DFT results

Task: estimate the HSE result for Ga substituting for Pb in K2Pb2O3 (I213, No. 199) (1/8 substitution).
Answer: calculated largest eigenvalue gap in the neighborhood of the Fermi level 0.867 eV and calculated energy separation between the highest filled and lowest empty states 0.000 eV

Q: What does DFT-LDA give for I (C2)?
A: The calculated largest eigenvalue gap in the neighborhood of the Fermi level is 0.771 eV and the calculated energy separation between the highest filled and lowest empty states is 0.771 eV.
When I (Cmce) is measured, the band gap is 1.3 eV.

Q: What does GGA-PBEsol give for a neutral Cu interstitial in BaNb2O6 (C2/m) (27-atom cell)?
A: The calculated largest eigenvalue gap in the neighborhood of the Fermi level is 1.617 eV and the calculated energy separation between the highest filled and lowest empty states is 0.000 eV.
In experiments on undoped BaNb2O6 (C2221), the band gap is 3.84 eV (powder, diffuse reflectance).

Q: What does r2SCAN+rVV10 give for a neutral O vacancy (next to 3 Bi and 1 Pb) in PbBiO2F (P21/m, No. 11) (30 atoms/cell)?
A: The calculated largest eigenvalue gap in the neighborhood of the Fermi level is 1.188 eV and the calculated energy separation between the highest filled and lowest empty states is 1.188 eV.

Q: What does r2SCAN+rVV10 give for a neutral Li interstitial in double perovskite Ba2MoNiO6 (Fm-3m, No. 225) (40 atoms/cell) (remark: not the ground state)?
A: The calculated largest eigenvalue gap in the neighborhood of the Fermi level is 1.732 eV and the calculated energy separation between the highest filled and lowest empty states is 0.000 eV.

Task: estimate the r²SCAN result for Si substituting for Sn in chalcopyrite ZnSnAs2 (1/8 substitution).
Answer: calculated largest eigenvalue gap in the neighborhood of the Fermi level 0.483 eV and calculated energy separation between the highest filled and lowest empty states 0.483 eV
Measurements on undoped ZnSnAs2 (chalcopyrite, I-42d) find a band gap of 0.73 eV (300 K).

Q: What does r2SCAN+rVV10 give for Ca5CoO6 (C2/m, No. 12)?
A: The calculated largest eigenvalue gap in the neighborhood of the Fermi level is 1.568 eV and the calculated energy separation between the highest filled and lowest empty states is 1.568 eV.

Q: What does r²SCAN give for Tl substituting for Cs (4-fold site) in Cs4In2S5 (P-1, No. 2) (1/16 substitution)?
A: The calculated largest eigenvalue gap in the neighborhood of the Fermi level is 2.710 eV and the calculated energy separation between the highest filled and lowest empty states is 2.710 eV.

Task: estimate the r²SCAN result for Cu2GaAlSe4 (I-42m).
Answer: calculated largest eigenvalue gap in the neighborhood of the Fermi level 0.621 eV and calculated energy separation between the highest filled and lowest empty states 0.621 eV
In the lab, CuAl0.5Ga0.5Se2 (alloy) shows a band gap of 2.21 eV (single crystal, 10 K, from A exciton series, wavelength-modulated reflectivity).

Q: What does DFT-LDA give for Ge substituting for N in CdCN2 (R-3m, No. 166) (1/16 substitution)?
A: The calculated largest eigenvalue gap in the neighborhood of the Fermi level is 1.036 eV and the calculated energy separation between the highest filled and lowest empty states is 0.000 eV.

Task: estimate the HSE03 result for FeAs2O (Pmc21, No. 26).
Answer: calculated largest eigenvalue gap in the neighborhood of the Fermi level 1.331 eV, calculated energy separation between the highest filled and lowest empty states 1.331 eV and maximum spin magnetic moment on a single atom 3.317 μB

Task: estimate the HSE result for Sr3SbBr3 (Pm-3m, No. 221).
Answer: calculated largest eigenvalue gap in the neighborhood of the Fermi level 2.268 eV and calculated energy separation between the highest filled and lowest empty states 2.268 eV

Task: estimate the DD-RSH-CAM result for a neutral F interstitial in BaUO4 (Pbcm, No. 57) (24 atoms/cell) (remark: doubtful).
Answer: calculated largest eigenvalue gap in the neighborhood of the Fermi level 3.963 eV

Q: What does HSE give for a neutral Fe vacancy in Ba3TiFe2O9 (P-3m1, No. 164) (30 atoms/cell) (remark: doubtful)?
A: The calculated largest eigenvalue gap in the neighborhood of the Fermi level is 0.428 eV.

Task: estimate the HSE12 result for Li4NbFe3O12 (P2, No. 3) (remark: not the ground state).
Answer: calculated largest eigenvalue gap in the neighborhood of the Fermi level 1.360 eV, calculated energy separation between the highest filled and lowest empty states 1.360 eV and maximum spin magnetic moment on a single atom 2.882 μB

Q: What does HSE give for Ba3FeO4 (R-3c, No. 167)?
A: The calculated largest eigenvalue gap in the neighborhood of the Fermi level is 3.261 eV, the calculated energy separation between the highest filled and lowest empty states is 3.261 eV and the maximum spin magnetic moment on a single atom is 3.506 μB.